DFT results

Calculations on Tl₄InBr₃I₂ [C2/m, monoclinic] with PBEsol (remark: without LO-TO splitting) yield a highest zone-center phonon of 97 cm-1.

With PBEsol, we obtain for Sr₂MgTeO₆ [C2/m, monoclinic] (remark: without LO-TO splitting) a highest zone-center phonon of 745 cm-1.

Calculations on h-TiAl₂ (+6.75% shear strain between [100] and [001]) with EAM (force field) (remark: without LO-TO splitting) yield a highest zone-center phonon of 432 cm-1.

With PET-OMat-S (machine-learned potential), we obtain for ScIrGa2 [Cmcm] (+3% uniaxial strain along [010]) (remark: without LO-TO splitting) a highest zone-center phonon of 227 cm-1.

With r²SCAN, we obtain for SrSnWO₆ [P312, trigonal] (remark: without LO-TO splitting) a highest zone-center phonon of 782 cm-1.

Calculations on ZrTiNi₂Cu₂In₂ [P4̄m2, tetragonal] with PBEsol (remark: without LO-TO splitting) yield a highest zone-center phonon of 238 cm-1.

With r2SCAN+D3(BJ)-ATM, we obtain for MgAl₂Se₄ [I4̄2m, tetragonal] (remark: without LO-TO splitting) a highest zone-center phonon of 422 cm-1.

With r2SCAN+D3(BJ), we obtain for TiGeSi₂O₈ [Immm, orthorhombic] (+0.8% biaxial strain in the (001) plane) (remark: without LO-TO splitting) a highest zone-center phonon of 908 cm-1.

Calculations on LaCuGe₂Si [I4mm, tetragonal] with PBEsol (remark: without LO-TO splitting) yield a highest zone-center phonon of 332 cm-1.

Calculations on Rb2AuCuTe2 [C2/m] with PET-OMAD-S (machine-learned potential) (remark: without LO-TO splitting) yield a highest zone-center phonon of 273 cm-1.

Calculations on TiVInC [P6₃mc, hexagonal] with HSE06 (remark: without LO-TO splitting) yield a highest zone-center phonon of 675 cm-1.

With SevenNet-0 (machine-learned potential), we obtain for Cu2Sb-type MnAlGe (+2% uniaxial strain along [001], other dimensions held) (remark: without LO-TO splitting) a highest zone-center phonon of 286 cm-1.

Calculations on RbMg4SbBi2 [P4/mmm] with r²SCAN (remark: without LO-TO splitting) yield a highest zone-center phonon of 268 cm-1.

Calculations on CdAs2 [I4122] (-1.5% biaxial strain in the (110) plane) with HSE06 (remark: without LO-TO splitting) yield a highest zone-center phonon of 268 cm-1.

With r²SCAN, we obtain for Na₄Au₂PBi [Amm2, orthorhombic] (remark: without LO-TO splitting) a highest zone-center phonon of 314 cm-1.

Calculations on SnGe₃ [R3̄m, rhombohedral] with GFN1-xTB (tight binding) (remark: without LO-TO splitting) yield a highest zone-center phonon of 247 cm-1.

With PBEsol, we obtain for OsB [P-6m2] (remark: without LO-TO splitting) a highest zone-center phonon of 589 cm-1.

With PET-OMAD-S (machine-learned potential), we obtain for Al₃NPAs [P3m1, trigonal] (remark: without LO-TO splitting) a highest zone-center phonon of 666 cm-1.

Calculations on Pd₂AuZn₃ [P4/mmm, tetragonal] with vdW-DF3-opt1 (remark: without LO-TO splitting) yield a highest zone-center phonon of 204 cm-1.

Calculations on Hf₆N₂O [P3̄1m, trigonal] (at 2.5 GPa) with r²SCAN (remark: without LO-TO splitting) yield a highest zone-center phonon of 530 cm-1.

Calculations on LuTaAs₂ [P6₃/mmc, hexagonal] with r²SCAN (remark: without LO-TO splitting) yield a highest zone-center phonon of 247 cm-1.

Calculations on Cu2InAlS4 [I-42m] (-4.5% uniaxial strain along [001], other dimensions held) with HISS (remark: without LO-TO splitting) yield a highest zone-center phonon of 486 cm-1.

Calculations on tetradymite-type Bi₂Te₂Se (+5.4% shear strain between [11-20] and [1-100]) with rVV10 (remark: without LO-TO splitting) yield a highest zone-center phonon of 142 cm-1. In experiments on unstrained Bi2Te2Se (R-3m), the highest zone-centre phonon is 157.7 cm⁻¹ (8 K, Raman scattering).

With HSE06, we obtain for hexagonal FeGe [P6/mmm, hexagonal] (-2.4% uniaxial strain along [1-100]) (remark: without LO-TO splitting) a highest zone-center phonon of 327 cm-1. As measured, unstrained FeGe (cubic B20, P213) has a highest zone-centre phonon of 290 cm⁻¹ (single crystal, far-infrared reflectivity).